AlInSb2 [I-42d], Va_In[0] defect, 32-atom cell, μ_i = μ_i(pure element) | r2SCAN meta-GGA (remark: doubtful: it includes the strain energy of another functional's geometry) | formation energy 2.81 eV
Sb4Se3Te3, As_Se defect (6-fold site) in a sheet, 1-in-6 replacement | revTPSS | calculated widest gap near the Fermi level 0.581 eV | calculated gap between filled and empty levels 0.000 eV
t-zirconium oxide(100) surface, thickness t = 10.8 Å | GGA-PBEsol | ionization potential 5.82 eV
L10 FeNi(110) surface [P4/mmm], thickness t = 5.2 Å | DFT-LDA | magnetic moment 1.68 μB/atom
SnSi2 [P3m1], neutral Sn vacancy (site 1 of 4), 36-atom cell | r2SCAN meta-GGA | density of states within about 0.4 eV of the Fermi level 0.202 states/eV per atom
SnSiC2 [P3m1], Va_Sn[0] defect (site 2 of 2), 32-atom cell, μ_i = μ_i(pure element) | optB86b-vdW (remark: doubtful: it includes the strain energy of another functional's geometry) | formation energy 5.48 eV
Nb2LiNaO6 [R3] | DFT-LDA (remark: doubtful: it includes the strain energy of another functional's geometry) | formation energy -2.86 eV/atom
SnGeTe2 [Cm], (010) surface, 4.3 Å film | GGA-PBE (remark: doubtful: it includes the strain energy of another functional's geometry) | surface energy 0.15 J/m2
MnNi2Al [Fm-3m] | GGA-PBEsol | lattice constant a 5.713 Å | density 7.100 g/cm³ | mean distance to the nearest neighbour 2.474 Å | shortest distance between two atoms 2.474 Å [observed: a = 5.818 Å (powder, X-ray diffraction)]
ε-SnAg3(100) surface [Pmmn], thickness t = 9.6 Å | GGA-PBEsol | mean distance to the nearest neighbour 2.900 Å | distance between the film's outermost nuclei 7.288 Å | shortest distance between two atoms 2.881 Å
ZrHfGe2O8 [I-4] | TPSS | calculated widest gap near the Fermi level 4.280 eV | calculated gap between filled and empty levels 4.280 eV
MgHg2S2Se(100) surface [I-4m2], thickness t = 8.4 Å | revPBE+D3(BJ) | electron affinity 4.48 eV
AuCeSb2 [P4/nmm] | GGA-PBEsol (remark: doubtful) | density of states within about 0.2 eV of the Fermi level 1.163 states/eV per atom | spin polarisation near the Fermi level 63.48 %
Si2N2O [Cmc21], F substituting for O, 1 in 6 | GGA-PBE | substitution energy 3.74 eV
Mg3H4Se5 [P-3m1], H_i[0] defect, 36 atoms/cell | PBE+D3(BJ) | calculated widest gap near the Fermi level 2.556 eV | calculated gap between filled and empty levels 0.000 eV
Hg3In [Pmmn], (100) surface, 11.4 Å film | GGA-PBE (remark: doubtful) | density of states within about 0.2 eV of the Fermi level 0.358 states/eV per atom
Ta2ScYO8 [P2], F_O defect (next to 2 Ta and 1 Y), x_F = 12.5% | PBE+rVV10L | net spin moment of the cell 0.999 μB | largest spin moment on one atom 0.297 μB
AgNaCO3 [P63/mmc] | HSE03 | calculated band gap 2.48 eV
MnRb2Te2 [C2/c] | GGA-PBEsol | largest spin moment on one atom 4.203 μB
Al2NP [P3m1] | GGA-PBEsol | volume 14.9 Å³/atom
La2ScAlO6 [R-3] | r2SCAN meta-GGA | calculated smallest direct gap 5.025 eV
Mo3W3B2P2 [Amm2] | GGA-PBE | density of states within about 0.4 eV of the Fermi level 0.560 states/eV per atom
Al2TeSe, sheet | optB86b-vdW (remark: doubtful) | electron affinity 3.79 eV
TaSnTiS6 [P3m1], Ti_i[0] defect, 36-atom cell, μ_i = μ_i(pure element) | SCAN (remark: doubtful: it includes the strain energy of another functional's geometry) | formation energy -1.58 eV